Cd₂SSe in P3m1, [0001] axis strained uniaxially by +1%; PBE (remark: doubtful); average ε_∞ 7.227
NaBr in F-43m; PBEsol; average ε_∞ 2.356; n_∞ (orientational average) 1.535; refractive index difference n_e − n_o 0.000 [expt.: NaBr (Fm-3m): refractive index = 1.6412 (at 589.3 nm); NaBr (NaCl type, Fm-3m): electronic permittivity = 2.62]
bismuth telluride chloride (BiTeCl) in P6₃mc; PBE+D3(BJ) (remark: doubtful); average ε_∞ 9.493; n_∞ (orientational average) 3.081
Mg3CTe in Pm-3m; LDA (remark: doubtful); average ε_∞ 12.09
lead titanium oxide (PbTiO₃) in Amm2, in the BaTiO₃ lattice; PBE; average ε_∞ 7.160; n_∞ (orientational average) 2.676 [expt.: unstrained PbTiO3 (P4mm): electronic permittivity = 7 (300 K), refractive index = 2.668 (ceramic, at 633 nm, 300 K, ellipsometry)]
selenium (Se) in P3₁21, (0001)-plane biaxial strain: +2%; PBE+D3(BJ) (remark: doubtful); average ε_∞ 18.05; n_∞ (orientational average) 4.248 [expt.: unstrained Se (P3121): electronic permittivity = 10.6 (along c, crystalline, infrared); unstrained Se (trigonal, P3121): refractive index = 2.737 (single crystal, at 1150 nm, in the basal plane, 296 K)]
PbBr2 in P42/mnm; PBE; average ε_∞ 5.049; n_∞ (orientational average) 2.247 [expt.: PbBr2 (Pnma): refractive index = 2.53 (white light)]
AgLiBaGeSe₄ in I4̄, [001] axis strained uniaxially by +3%; PBEsol (remark: doubtful); average ε_∞ 7.084; n_∞ (orientational average) 2.662
RbO₃Cl in R3m, uniaxial [11̄00] strain of +1.6%, laterally clamped; PBE+D3(BJ); average ε_∞ 2.275; n_∞ (orientational average) 1.508 [expt.: unstrained RbO3Cl (R3m): refractive index = 1.572 (at 589 nm, in the basal plane)]
CsCuSe2 in Cmcm; PBEsol (remark: doubtful); average ε_∞ 6.918; n_∞ (orientational average) 2.630
lanthanum oxychloride (LaOCl) in P4/nmm; PBE+D3(BJ); average ε_∞ 4.379; n_∞ (orientational average) 2.092; refractive index difference n_e − n_o -0.052
cubic SrTiO3 in Pm-3m; LDA; average ε_∞ 6.354; n_∞ (orientational average) 2.521; refractive index difference n_e − n_o 0.000 [expt.: electronic permittivity = 5.2 (perovskite), refractive index = 2.41 (cubic, 298 K); SrTiO3 (phase not stated): size of the birefringence = 0.0024 (single crystal, fully 18O-substituted, approximate low-temperature maximum, under 1.40 kV/cm along [110], rotating analyzer)]
aluminum antimonide (AlSb); PBEsol; average ε_∞ 11.91; n_∞ (orientational average) 3.451; refractive index difference n_e − n_o 0.000 [expt.: electronic permittivity = 10.24 (cubic), refractive index = 3.2 (cubic, at 5000 nm)]
InGa2AlO6 in R3; PBE; average ε_∞ 4.174; n_∞ (orientational average) 2.043; refractive index difference n_e − n_o -0.032
Sn₄Pt₃PdTi₄ in P4̄3m; PBEsol (remark: doubtful); average ε_∞ 20.72; n_∞ (orientational average) 4.552
AlInN₂ in P3m1, [0001] axis strained uniaxially by +1%; PBE (remark: doubtful); average ε_∞ 6.715
zinc-blende beryllium sulphide, [001] axis strained uniaxially by -1%; PBEsol+D3(BJ)-ATM; average ε_∞ 5.434; n_∞ (orientational average) 2.331; refractive index difference n_e − n_o -0.009
ZnSiN2 in R3m; PBEsol (remark: doubtful); average ε_∞ 6.144
aluminum nitride (AlN); PBE; average ε_∞ 4.543; n_∞ (orientational average) 2.131; refractive index difference n_e − n_o 0.051 [expt.: electronic permittivity = 4.6, refractive index = 2.25 (wurtzite, at 400 nm)]
SnSi₃C₄ in P3m1; PBE; average ε_∞ 7.714
HgKRbO₂ in I4mm, [001] axis strained uniaxially by +2.4%; PBEsol; average ε_∞ 3.055; n_∞ (orientational average) 1.748
B1 silver(I) chloride; LDA; average ε_∞ 5.859; n_∞ (orientational average) 2.421; refractive index difference n_e − n_o 0.000 [expt.: electronic permittivity = 3.97, refractive index = 2 (infrared)]
GeSiO₄ in Cmmm, under an applied pressure of 8 GPa; PBEsol; average ε_∞ 3.901; n_∞ (orientational average) 1.975
gallium(III) phosphide (GaP), in the AlP lattice; LDA; average ε_∞ 10.81; n_∞ (orientational average) 3.287; refractive index difference n_e − n_o 0.000 [expt.: unstrained GaP (F-43m): electronic permittivity = 9.1 (optical dielectric constant); unstrained GaP (sphalerite, F-43m): refractive index = 3.37]